First-principles data

- eta-Zr4Ru2N: GGA-PBEsol lattice constant a 12.26 Å, density 8.372 g/cc, mean nearest-neighbour (NN) spacing 2.454 Å, smallest first-neighbour distance of ruthenium 2.679 Å, largest Ru–ligand distance in the first coordination shell 3.188 Å; vs measured: a = 12.3 Å (eta (filled Ti2Ni type))
- Ga2AsP (Cm): HSE06@PBE calculated E_g 1.8 eV; vs measured: Ga2AsP (alloy, F-43m): band gap = 2.0 eV (300 K)
- Al4PAsSb2 (Cm): PBE+D3(BJ) cell volume per atom 25 Å³ per atom
- CsInSe3 (P2_1/c): GGA-PBEsol cell volume per atom 35 Å³ per atom
- Cd6S5Te (P3m1): GGA-PBEsol lattice constant a 4.194 Å, c-axis length 20.65 Å, density 5.079 g/cc, mean nearest-neighbour (NN) spacing 2.545 Å, smallest first-neighbour distance of cadmium 2.499 Å, largest Cd–ligand distance in the first coordination shell 2.813 Å
- hcp Mg (P63/mmc), +1.5% biaxial strain in the (10-10) plane: GGA-PBEsol (remark: without LO-TO splitting) ω_max(Γ) 249 cm^-1; vs measured: unstrained Mg (hcp, P63/mmc): highest zone-centre phonon = 7.23 THz, or 241 cm⁻¹ (290 K, Γ3+ mode, from force-constant fit to measured phonon data)
- TiVO4 (I-4m2), -0.5% uniaxial strain along [001]: GGA-PBE net magnetic moment μ 0.2 μB/atom
- L10 iron platinum (P4/mmm), +0.8% biaxial strain in the (001) plane: GGA-PBE lattice constant a 2.746 Å, c-axis length 3.741 Å, density 14.78 g/cc, mean nearest-neighbour (NN) spacing 2.696 Å, smallest first-neighbour distance of iron 2.696 Å, largest Fe–ligand distance in the first coordination shell 2.746 Å; vs measured: unstrained FePt (ordered FePt, P4/mmm): a = 2.719, c = 3.722 Å (small tetragonal cell); unstrained FePt (tetraferroplatinum, tetragonal, P4/mmm): density = 15.16 g/cm³
- CoNiCu (C2): EAM (force field) (remark: without LO-TO splitting) ω_max(Γ) 309 cm^-1
- AuCu3-type ScIn3 (Pm-3m), +2% biaxial strain in the (001) plane: GGA-PBEsol density 7.154 g/cc, mean nearest-neighbour (NN) spacing 3.156 Å, smallest first-neighbour distance of indium 3.156 Å, largest In–ligand distance in the first coordination shell 3.210 Å, strain perpendicular to the (001) plane -1.438 %
- RuNi3Ge3Si (Pm), -1.2% biaxial strain in the (001) plane: GGA-PBE cell volume per atom 14 Å³ per atom
- BN (boron nitride), 2D sheet, +2.4% uniaxial strain along a shortest lattice vector, other dimensions held: HSEsol calculated E_g (direct) 5.976 eV